Calculated properties

CeLaSrN₃ [#156]
functional: r²SCAN
bulk modulus: 121 GPa

GaMnY [#189]
functional: r2SCAN+DMFT at 600 K with a fixed double counting
resistivity's change with a tenth of the assumed scattering rate: 3 %
paramagnet's power factor at 600 K by DMFT: 0.2 μW/(cm K²)
paramagnet's electronic thermal conductivity at 600 K by DMFT: 6.1 W/(m K)

B19 RhMo
functional: r²SCAN
shear modulus: 140 GPa
Young's modulus: 360 GPa

CaNaB₄C₄ [#97]
functional: r²SCAN
density: 2.43 g/cm³
energy above competing phases: 161 meV/atom
cohesive energy: 5.99 eV/atom
states at Fermi level: 0.28 per eV per atom

MgK₂Te₂ [#72]
functional: r2SCAN+rVV10
calculated Kane energy of the transition across the least direct gap: 6.16 eV

AlFe₂B₂ [#65]
functional: r²SCAN
bulk modulus: 231 GPa
experiment: bulk modulus 162.4 GPa (298 K, mechanical resonance)

δ-tungsten mononitride [#187]
functional: G0W0@r2SCAN
lifetime of electrons at 2 eV by G0W0: 5.4 fs
inelastic mean free path of electrons at 2 eV by G0W0: 2.6 nm
inelastic mean free path of electrons at 5 eV by G0W0: 0.6 nm
lifetime of holes at 2 eV by G0W0: 6.5 fs
inelastic mean free path of holes at 2 eV by G0W0: 2.7 nm

Bi₂Pb₅Te₈ [#12]
functional: r2SCAN+rVV10
formation energy: -0.36 eV/atom

IrMgSrBaO₆ [#216]
functional: HSE
highest vibration at Γ, without the longitudinal shift, in HSE06: 803 cm⁻¹
strength of the strongest infrared line in HSE06: 3960 km/mol per formula unit
strength per volume of all the infrared lines in HSE06: 76.54 km/mol per Å³
share of the strongest infrared line in the strength of all, in HSE06: 41 %

WLuB₄ [#55], temperature: 300
functional: Boltzmann equation in PET-OMat, on a structure that the potential relaxed and DFT didn't
share of the lattice thermal conductivity that is tunnelling between modes at 300 K by the Boltzmann equation in a learned potential: 0.83 %
share of the heat-carrying phonons' scattering that is by four-phonon collisions at 300 K by the Boltzmann equation in a learned potential: 3.2 %
free path beyond which half of the heat is carried at 300 K by the Boltzmann equation in a learned potential: 192.4 nm
lattice thermal conductivity along a at 300 K by the Boltzmann equation in a learned potential: 29.29 W/(m K)
lattice thermal conductivity along b at 300 K by the Boltzmann equation in a learned potential: 27.28 W/(m K)
lattice thermal conductivity along c at 300 K by the Boltzmann equation in a learned potential: 34.86 W/(m K)

Ba₂Si₃O₁₂Te₂ [#198], (100) face
functional: r²SCAN
ionization energy: 6.11 eV

CdMn5Al4As4Se6 [R3m]
functional: r²SCAN
density: 4.33 g/cm³
energy above competing phases: 21 meV/atom
cohesive energy: 3.69 eV/atom